First-principles data

Calculations on Mg2Ru2Ge (P4/mbm) with r2SCAN, from the optical spectrum yield a free-carrier plasma energy of 3.48 eV. Calculations on PdInGaTe4 (I-4) with r2SCAN+rVV10 yield an atomic volume of 30.7 Å^3/atom. With r2SCAN with spin-orbit coupling, we obtain for Zr3Te4S2 (P3m1) an average spin splitting at the Fermi level (r2SCAN) of 7 meV. Calculations on La6InGa (P4/mmm) with isotropic Eliashberg theory in PBEsol yield an isotropic Eliashberg Tc of 11.0 K. Calculations on barium squarate (C2/m) with r2SCAN meta-GGA yield an optical permittivity ε_opt of 3.06, a lowest optical phonon frequency at Γ of 106 1/cm and a highest Γ-point phonon frequency including LO–TO splitting of 1818 1/cm. With r2SCAN+rVV10, we obtain for Zr3IrTe3 (P63/m) a crystal density of 6.81 g/cc, an energy above the convex hull of competing phases of 203 meV/atom, a crystal binding energy relative to isolated atoms of 5.56 eV atom⁻¹ and a total DOS at the Fermi energy of 0.84 per eV per atom. Calculations on RbMoB3O8 (P1) with r2SCAN meta-GGA yield a crystal density of 2.85 g/cc and a crystal binding energy relative to isolated atoms of 6.05 eV atom⁻¹. With time-dependent LDA, we obtain for platinum monoboride (P-3m1) a main peak position of the TDDFT energy-loss function of 29.5 eV. With r2SCAN+rVV10, averaged at 300 K, we obtain for ZrGeTe3Se (P21/m) a mean hole effective mass mh* of 0.57 m₀. Calculations on CuPN2 (R-3m) with DD-r2SCANH with spin-orbit coupling yield a theoretical bandgap of 1.48 eV. Calculations on CdIr2Te4 (Fd-3m) with r2SCAN+rVV10 yield a heat of formation of -0.33 eV atom⁻¹. Calculations on YbRu2P2 (I4/mmm) with r2SCAN meta-GGA yield an atomic volume of 15.6 Å^3/atom. Calculations on MgIr4Al3 (Im-3m) with phonons alone in PBEsol, at 300 K, with spin-orbit coupling yield an intrinsic (phonon-limited) resistivity ρe-ph at T = 300 K with spin-orbit coupling (SOC) of 2.05 μΩ·cm and an electron MFP at 300 K, SOC included of 87.1 nm. Calculations on beryllium titanate (Pmc21) with r2SCAN meta-GGA yield a largest shear piezoelectric strain constant of 6.7 pC/N and a maximum thickness-shear mode (TSM) coupling k² of 1.6 %. With r2SCAN meta-GGA, we obtain for MgIn2SiP4 (I-42m) an optical permittivity ε_opt of 8.62, a lowest optical phonon frequency at Γ of 84 1/cm and a highest Γ-point phonon frequency including LO–TO splitting of 481 1/cm. Calculations on Ti2VAlC2 (P63/mmc) with r2SCAN meta-GGA yield a crystal density of 4.53 g/cc, an energy above the convex hull of competing phases of 31 meV/atom, a crystal binding energy relative to isolated atoms of 6.25 eV atom⁻¹ and a total DOS at the Fermi energy of 0.36 per eV per atom. With r2SCAN, averaged at 300 K, we obtain for NaZnP (Pnma) a mean hole effective mass mh* of 0.77 m₀. With r2SCAN meta-GGA, we obtain for La3DyC8 (P4/mmm) a heat of formation of -0.30 eV atom⁻¹. With r2SCAN meta-GGA, we obtain for rock-salt yttrium monoantimonide (Fm-3m) a ρ(300 K) of 24.2 μΩ·cm. With DFT (PBEsol), we obtain for lithium tetrahydridoberyllate (Pna21) an atomic volume of 8.8 Å^3/atom. Measurements on Li2BeH4 (P21/c) find a volume of 8.76 Å³/atom (293 K, diffraction). With HSE06 hybrid DFT, we obtain for NbS2ICl (P-1) a theoretical Eg^dir of 2.40 eV. Calculations on Tl2Hg2ZnSe4 (C2/c) with r2SCAN+rVV10 yield a heat of formation of -0.45 eV atom⁻¹. Calculations on dirubidium tungstate (Fd-3m) with GW (G0W0@r2SCAN) yield a theoretical bandgap of 7.25 eV. With DFT (PBE), we obtain for CoBe (Pm-3m) a crystal density of 6.47 g/cc, an energy above the convex hull of competing phases of -110 meV/atom, a crystal binding energy relative to isolated atoms of 4.67 eV atom⁻¹ and a total DOS at the Fermi energy of 0.91 per eV per atom. As measured, CoBe (Pm-3m) has a density of 6.307 g/cm³ (X-ray density). Calculations on CoSCl6 (R-3) with r2SCAN meta-GGA yield a heat of formation of -0.38 eV atom⁻¹. Calculations on GaAlW2O8 (Cm) with r2SCAN meta-GGA (remark: without LO-TO splitting) yield a maximum zone-center phonon frequency (no LO-TO splitting) of 882 1/cm. Calculations on BaCo2In6Ga3 (P6/mmm) with DFT (PBEsol) yield a minimum eigenvalue of the electron-phonon resistivity tensor ρe-ph at 300 K of 16.09 μΩ·cm, an electrical resistivity anisotropy ratio (max/min) of 1.44, a phonon-limited electrical resistivity at 77 K from the Ziman formula of 3.74 μΩ·cm, a temperature coefficient of the phonon-limited resistivity at 300 K of 0.352 % per K, a Drude relaxation time at 300 K of 26.8 fs and a PBEsol plasma energy of 3.01 eV. With the Bethe-Salpeter equation (on r2SCAN's bands), we obtain for AcGaO3 (Pm-3m) a Bethe-Salpeter binding energy Eb of the first singlet exciton of 0.188 eV and an energy separation from S1 to the first bright excitonic state of 0.000 meV. Calculations on Na2InO2F (P63/mmc) (temperature: 300) with Boltzmann equation in PET-MAD (on a structure that the potential relaxed and DFT didn't) yield a thermal-conductivity-weighted median phonon mean free path at 300 K from the BTE with a machine-learning interatomic potential of 10.1 nm. With r2SCAN+rVV10, we obtain for Cs2AgYCl6 (Fm-3m) (remark: without LO-TO splitting) a maximum zone-center phonon frequency (no LO-TO splitting) of 305 1/cm. Calculations on RbK2Te3 (Cmcm) with r2SCAN+rVV10, from the optical spectrum yield a free-carrier plasma energy of 4.26 eV. With HSE06 hybrid DFT, we obtain for K2Cd(SeO4)2·2H2O (P-1) a theoretical Eg^dir of 5.40 eV.